compound & symmetry & system & functional & remark & result & observed \\
\hline
Mn$_{2}$NiGa & P4/nmm & - & DFT-r2SCAN & - & magnetic moment per atom 0.00 μB/atom & - \\
Cr$_{2}$ZrSe$_{5}$ & C2/m & - & r2SCAN+rVV10 & the magnetic order is undecided & magnetic moment per atom 0.00 μB/atom & - \\
HgBe$_{4}$Se$_{5}$ & Cmc2$_{1}$ & - & r2SCAN+rVV10 & - & calculated band gap E$_{g}$ 2.55 eV & - \\
Zn$_{2}$N & P-3m1 & - & DFT-r2SCAN & - & formation energy 0.03 eV/atom & - \\
FeSc$_{2}$Te$_{4}$ & C2/m & - & r2SCAN+rVV10 & - & largest site-resolved magnetic moment 3.36 μB; μ_0M_s 0.00 T; modulus of the electron spin polarization P(E$_{F}$) 0.00 %; energy change from FM to the most stable non-FM ordering -34.8 meV per magnetic atom & - \\
ThScNi & Ima2 & - & DFT-r2SCAN & - & magnetic moment per atom 0.00 μB/atom & - \\
Ti$_{2}$SeS$_{2}$ & C2/c & - & r2SCAN+rVV10 & the magnetic order is undecided & magnetic moment per atom 0.05 μB/atom & - \\
FeTaO$_{4}$ & Pmc2$_{1}$ & - & DFT-r2SCAN & - & largest site-resolved magnetic moment 3.46 μB; μ_0M_s 0.00 T & FeTaO4 (P42/mnm): ordered moment 2.96 μB (for Fe, 77 K) \\
Ta2MoO7 & P21/c & - & DFT-r2SCAN & - & magnetic moment per atom 0.00 μB/atom & - \\
CaW$_{2}$O$_{6}$ & Pmn2$_{1}$ & - & r2SCAN+U & - & bulk modulus B$_{0}$ 163 GPa & - \\
TaB6 & R-3m & - & DFT-r2SCAN & - & magnetic moment per atom 0.00 μB/atom & - \\
Ni$_{2}$Pd$_{3}$Cu$_{2}$Au & P-4m2 & - & DFT-r2SCAN & - & formation energy -0.03 eV/atom & - \\
CaSiN$_{2}$ & I-42d & - & DFT-r2SCAN & - & formation energy -1.43 eV/atom & - \\
Hf$_{2}$WO$_{7}$ & P2$_{1}$/c & spin polarization neglected & r2SCAN+rVV10 & - & formation energy -3.21 eV/atom & - \\
Nb$_{3}$P$_{4}$ & C2/m & - & r2SCAN+rVV10 & - & mass density 5.36 g/cm³; formation energy ΔE$_{cp}$ relative to the most competing phases 284 meV/atom; cohesive energy (E$_{coh}$) 5.63 eV/atom; electronic DOS g(E$_{F}$) 0.57 per eV per atom & - \\
Fe$_{5}$Si$_{3}$ & P4/mmm & - & DFT-r2SCAN & - & calculated band gap E$_{g}$ 0.00 eV & Fe5Si3 (P63/mcm): band gap 0 eV (metallic, no gap) \\
ordered TlSe$_{0.5}$S$_{0.5}$(210) & P4/mbm & - & r2SCAN+rVV10 & - & γ$_{surf}$ 0.39 J/m^2 & - \\
LiBa$_{4}$YIr$_{2}$O$_{12}$(0001) & R-3m & - & DFT-r2SCAN & - & γ$_{surf}$ 0.69 J/m^2 & - \\
Pd2VO6 & P42/mnm & - & DFT-r2SCAN & - & bulk modulus B$_{0}$ 233 GPa & - \\
ordered LaBeGe$_{0.5}$Si$_{0.5}$ & P6$_{3}$mc & - & PBEsol, quasi-harmonic to first order & - & c-axis coefficient of thermal expansion α$_{c}$ at 300 K calculated with PBEsol 11.1 10⁻⁶/K & - \\
Ba$_{6}$Hf$_{3}$TaMoTcO$_{18}$ & P4mm & - & DFT-r2SCAN & - & shear modulus 105 GPa; E 261 GPa & - \\
FeNi$_{6}$B$_{3}$ & P6$_{3}$mc & double counting: fixed, bands: r2scan, kelvin: 600 & r2SCAN+DMFT at 600 K with a fixed double counting & - & magnetic-ion character at the poorer band edge in DMFT, set to 0 if gapless or if a wide band determines the gap 0.00 % & - \\
Mg$_{2}$BiI & I-42d & - & r2SCAN+rVV10 & - & volume 36.8 Å^3/atom & - \\
Be$_{2}$AlPN$_{4}$ & I-42m & - & r2SCANh & - & calculated direct band gap 5.04 eV; mass density 3.29 g/cm³; formation energy ΔE$_{cp}$ relative to the most competing phases -4 meV/atom & - \\
W$_{4}$MnB$_{4}$ & Immm & - & DFT-r2SCAN & - & largest site-resolved magnetic moment 2.72 μB; μ_0M_s 0.00 T; modulus of the electron spin polarization P(E$_{F}$) 0.00 %; energy change from FM to the most stable non-FM ordering -54 meV per magnetic atom & - \\
Ni$_{4}$FeGeO$_{8}$ & R3m & - & r2SCAN+U & - & formation energy -1.41 eV/atom & - \\
ZrO$_{2}$ & Cmcm & - & DFT-HSE06 & - & calculated band gap E$_{g}$ 4.67 eV & ZrO2 (P21/c): band gap 5.5 eV \\
Al2CrO5 & Cmcm & - & DFT-HSE06 & - & formation energy -2.65 eV/atom & - \\
Ru$_{2}$SiO$_{6}$ & P4$_{2}$/mnm & - & DFT-r2SCAN & - & magnetic moment per atom 0.00 μB/atom & - \\
Ba$_{3}$Ir$_{2}$O$_{9}$ & P6$_{3}$/mmc & - & DFT-r2SCAN & - & calculated band gap E$_{g}$ 0.96 eV & - \\
Al$_{5}$BiP$_{4}$ & Pca2$_{1}$ & - & r2SCAN+rVV10 & - & mass density 3.53 g/cm³; formation energy ΔE$_{cp}$ relative to the most competing phases 50 meV/atom; cohesive energy (E$_{coh}$) 4.08 eV/atom; electronic DOS g(E$_{F}$) 0.04 per eV per atom & - \\
CaNbO$_{3}$(10-14) & R3c & - & DFT-r2SCAN & - & γ$_{surf}$ 1.24 J/m^2 & - \\